Calculated properties

ordered CdS$_{0.5}$Se$_{0.5}$ (P3m1), (0001) biaxial strain, ε$_∥$ = -2.4% by r2SCAN0 => calculated maximum gap around the Fermi energy 2.493 eV, calculated energy separation between the highest filled and lowest empty states 2.493 eV
SiO$_2$ (Pna2$_1$) by HSE06@PBE => calculated maximum gap around the Fermi energy 7.428 eV, calculated energy separation between the highest filled and lowest empty states 7.428 eV [experiment: SiO2 (α-quartz, P3121): band gap = 8.9 eV]
La3YO6 (P3m1), neutral O interstitial, 30-atom cell by HSE06@PBE => calculated maximum gap around the Fermi energy 5.448 eV, calculated energy separation between the highest filled and lowest empty states 5.448 eV
Al$_5$GaAs$_6$ (Cm), Pb substitutional on Al (site 4 of 5), Pb doping level: 10% by GGA-PBE => calculated maximum gap around the Fermi energy 0.301 eV, calculated energy separation between the highest filled and lowest empty states 0.000 eV
CdK$_4$P$_2$ (R-3m) by LDA => calculated maximum gap around the Fermi energy 0.868 eV, calculated energy separation between the highest filled and lowest empty states 0.868 eV
ordered BaZr$_{0.5}$Ti$_{0.5}$O$_3$ (Amm2), Sr substitutional on Ba, 1 out of 8 by HSEsol => calculated maximum gap around the Fermi energy 4.279 eV, calculated energy separation between the highest filled and lowest empty states 4.279 eV [experiment: undoped BaZr0.5Ti0.5O3 (alloy, Pm-3m): band gap = 3.3 eV (diffuse reflectance)]
MgZn7O8 (P3m1) by r²SCAN => calculated maximum gap around the Fermi energy 1.408 eV, calculated energy separation between the highest filled and lowest empty states 1.408 eV
GaZnPS (R3m) by HSE06@PBE => calculated maximum gap around the Fermi energy 2.732 eV, calculated energy separation between the highest filled and lowest empty states 2.732 eV
CaF$_2$ (Pnma), Ag substitutional on Ca, 1 out of 8 by HSE06@PBE => calculated maximum gap around the Fermi energy 4.930 eV, calculated energy separation between the highest filled and lowest empty states 2.364 eV, total magnetic moment per cell 1 μB, highest spin magnetic moment among all atomic sites 0.554 μB [experiment: undoped CaF2 (Fm-3m): band gap = 11.8 eV]
ordered W$_{0.5}$Mo$_{0.5}$O$_3$ (P2$_1$/m) by GGA-PBE => calculated maximum gap around the Fermi energy 1.052 eV, calculated energy separation between the highest filled and lowest empty states 1.052 eV
C$_4$Si (R-3m), neutral C vacancy defect (site 4 of 4), 70 atoms/cell by GGA-PBEsol (remark: doubtful: the moment doesn't fit the electron count, so bands are partly filled on this k-mesh) => calculated maximum gap around the Fermi energy 0.565 eV, calculated energy separation between the highest filled and lowest empty states 0.000 eV
O3-NaRhO2 (R-3m), under -3% of biaxial strain in the (0001) plane by GGA-PBEsol => calculated maximum gap around the Fermi energy 1.272 eV, calculated energy separation between the highest filled and lowest empty states 1.272 eV [experiment: unstrained NaRhO2 (R-3m): band gap = 1.8 eV (298 K, UV-vis diffuse reflectance)]
AlGaN2 (P3m1), Si substituting for Al (site 3 of 3), 1 in 12 by optB88-vdW => calculated maximum gap around the Fermi energy 2.695 eV, calculated energy separation between the highest filled and lowest empty states 0.000 eV
Li$_3$PS$_4$ (I-42m) by HSE06@PBE => calculated maximum gap around the Fermi energy 4.003 eV, calculated energy separation between the highest filled and lowest empty states 4.003 eV
Mg$_2$SrSb$_2$ (P-3m1) by r2SCAN+rVV10 => calculated maximum gap around the Fermi energy 1.304 eV, calculated energy separation between the highest filled and lowest empty states 1.304 eV
wurtzite MgTe, As substitutional on Te, 1 out of 18 by HSE06 => calculated maximum gap around the Fermi energy 2.744 eV, calculated energy separation between the highest filled and lowest empty states 0.344 eV, highest spin magnetic moment among all atomic sites 0.250 μB [experiment: undoped MgTe (β, wurtzite, P63mc): band gap = 3.49 eV (direct)]